First-principles data

With DFT-r2SCAN, we obtain for SrY2S2F4 (I4/mmm) a bulk modulus K of 102 GPa.
With r2SCAN+rVV10, we obtain for H3KLi2O3 (P21/m, monoclinic) a bulk modulus K of 39 GPa.
With DFT-r2SCAN, we obtain for FeMnTa4 (P4/nmm, tetragonal) a bulk modulus K of 177 GPa.
With DFT-PBEsol, we obtain for B2Be19C9 (P63mc, hexagonal) a bulk modulus K of 205 GPa.
Calculations on BaO6Sr5 (C2/m, monoclinic) with DFT-r2SCAN yield a bulk modulus K of 89 GPa.
With r2SCAN+rVV10, we obtain for AgInMgTe4Zn (I-4, tetragonal) a bulk modulus K of 45 GPa.
Calculations on AlSi3C3N (P3m1) with DFT-r2SCAN yield a bulk modulus K of 222 GPa.
Calculations on Fe2N2Nb (P-3, trigonal) with r2SCAN+rVV10 yield a bulk modulus K of 174 GPa.
Calculations on NiPtSi2 (P21/m, monoclinic) with DFT-r2SCAN yield a bulk modulus K of 188 GPa.
With DFT-r2SCAN, we obtain for YReFe2B2 (R-3m) a bulk modulus K of 165 GPa.
Calculations on Be4N4Si (Pmma, orthorhombic) with DFT-r2SCAN yield a bulk modulus K of 240 GPa.
With DFT-r2SCAN, we obtain for AsLi5O (Pnma, orthorhombic) a bulk modulus K of 44 GPa.
With DFT-r2SCAN, we obtain for Ca4MgPdSi2 (I4/mcm, tetragonal) a bulk modulus K of 51 GPa.
With DFT-r2SCAN, we obtain for Be4C3Zr (R-3m, rhombohedral) a bulk modulus K of 212 GPa.
Calculations on BCuO3 (Pmma, orthorhombic) with r2SCAN+U+rVV10 yield a bulk modulus K of 95 GPa.
With r2SCAN+rVV10, we obtain for SrGa2Se4 (I422) a bulk modulus K of 36 GPa.
With DFT-r2SCAN, we obtain for Mn4MoTa3 (Im-3m, cubic) a bulk modulus K of 261 GPa.
In experiments on CoTi (Pm-3m), the bulk modulus is 154 GPa. Calculations on CsCl-type CoTi with DFT-r2SCAN yield a bulk modulus K of 161 GPa.
With r2SCAN+rVV10, we obtain for Fe2PdSb6 (P21, monoclinic) a bulk modulus K of 93 GPa.
Calculations on Al2MnNiO6 (R3, rhombohedral) with r2SCAN+U yield a bulk modulus K of 236 GPa.
With r2SCAN+rVV10, we obtain for Li2Si2O5·10H2O (C2, monoclinic) a bulk modulus K of 32 GPa.
With DFT-r2SCAN, we obtain for Co2Pd5AlS2 (I4/mmm) a bulk modulus K of 149 GPa.
Calculations on H5NiTa4 (F222, orthorhombic) with DFT-r2SCAN yield a bulk modulus K of 208 GPa.
With r2SCAN+U, we obtain for Ni2Mo3O8 (P63mc) a bulk modulus K of 193 GPa.